First-principles data

Task: estimate the PBEsol result for CdIn2GeO6 [#187].
Answer: mean atomic volume 13.1 Å³/atom

Q: What does SevenNet-0 (machine-learned potential) give for Cs2ThF6 [#189]?
A: The mean atomic volume is 20.1 Å³/atom.

Task: estimate the LDA result for Hf5Nb3 [#6] (at p = 20 GPa).
Answer: mean atomic volume 17.2 Å³/atom

Task: estimate the revPBE result for CsTiICl2 [#123].
Answer: mean atomic volume 33.6 Å³/atom

Task: estimate the EAM (force field) result for W3Ta [#10].
Answer: mean atomic volume 16.3 Å³/atom

Task: estimate the vdW-DF result for CdZn3S3Se [P3m1] (+3% biaxial strain in the (0001) plane).
Answer: mean atomic volume 25.3 Å³/atom

Measurements on unstrained AlCu (C2/m) find a volume of 14.03 Å³/atom (diffraction).
Task: estimate the MACE-MPA-0 (machine-learned potential) result for AlCu [#123] (under biaxial strain of +2.25% in the (001) plane).
Answer: mean atomic volume 13.4 Å³/atom

Task: estimate the SevenNet-l3i5 (machine-learned potential) result for LuYO3 [#156].
Answer: mean atomic volume 13.3 Å³/atom

Q: What does PET-OMat-S (machine-learned potential) give for NaZn2 [#227] (at p = 2.5 GPa)?
A: The mean atomic volume is 17.9 Å³/atom.

Task: estimate the PBE result for PbHfO2S [#123].
Answer: mean atomic volume 17.7 Å³/atom

Task: estimate the GFN1-xTB (tight binding) result for Mo2SSe3 [#156] (under biaxial strain of +0.75% in the (0001) plane) (remark: doubtful: it relaxed to a cell whose proportions differ from the given one's by over 8%).
Answer: mean atomic volume 19.9 Å³/atom

Q: What does PET-OMAD-S (machine-learned potential) give for InGaAsSb [#160] (under biaxial strain of +3% in the (0001) plane)?
A: The mean atomic volume is 29.8 Å³/atom.

Q: What does rev-vdW-DF2 give for HfSiC2 [Pmm2]?
A: The mean atomic volume is 12.4 Å³/atom.

Task: estimate the r2SCAN result for Na3AsSe3 [R3c].
Answer: mean atomic volume 25.0 Å³/atom

In the lab, Sb8Te9 (R-3m) shows a volume of 31.85 Å³/atom (293 K, diffraction).
Q: What does LDA give for Sb8Te9 [R-3m]?
A: The mean atomic volume is 31.2 Å³/atom.

Q: What does PET-OMAD-S+D3(BJ) (machine-learned potential) give for K2Sn2AsSb [#156] (-1% [1-100] uniaxial strain)?
A: The mean atomic volume is 31.0 Å³/atom.